CaLa7Zn2 in Amm2, orthorhombic was studied in DFT (r2SCAN), where its average distance between La and its 12 nearest neighbours equals 3.673 Å.
Within DFT (PBEsol), Ti2RuSi2 in P4/mbm, tetragonal is found to have a c33 of 228.5 GPa, a c44 of 124.6 GPa, an isotropic Poisson ratio (VRH) of 0.258, a polycrystalline P-wave velocity of 7.478 km s⁻¹, a S-wave velocity of the polycrystalline material of 4.271 km s⁻¹ and a Debye temperature (elastic) of 582.3 K.
Within AM05, HfVW in P4/nmm is found to have an electronic DOS in a window of about ±0.2 eV centered on the Fermi energy of 1.240 states/eV per atom.
Within PBEsol+DMFT, HfZrMo2 in Fm-3m (on the lattice of HfTaMo2) is found to have a largest screened d-shell local moment in the paramagnetic phase of 0.249 μB, a largest instantaneous d-shell moment m_inst of 1.785 μB and a mass enhancement m*/m of 1.117.
CsNaTe in P-6m2 was studied in SCAN, where its m_e* equals 0.27 m₀.
LiPbAs in P4/nmm, tetragonal was studied in DFT (PBEsol), where its E_form equals -0.34 eV per atom.
KNaGe2H6 in Pm was studied in DFT (PBEsol), where its volume per atom equals 14.5 Å3/atom.
Zr2Si (dizirconium silicide) in I4/mcm, tetragonal (biaxial ε_∥ = +0.8%, (001) plane) was studied in DFT (PBEsol), where its volume per atom equals 19.1 Å3/atom. In experiments on unstrained Zr2Si (I4/mcm), the volume is 19.39 Å³/atom (diffraction).
TlTeS in P1, triclinic was studied in N12, where its volume per atom equals 31.6 Å3/atom.
Within optPBE-vdW, CaNaSCl in R3m, rhombohedral is found to have a volume per atom of 24.6 Å3/atom.
SrLaO4 in Cm (+2.25% biaxial strain in the (100) plane) was studied in hybrid DFT (HSE06), where its calculated electronic band gap equals 0.00 eV.
Ba2SbBr in P4/mmm was studied in DFT (PBEsol), where its volume per atom equals 39.7 Å3/atom.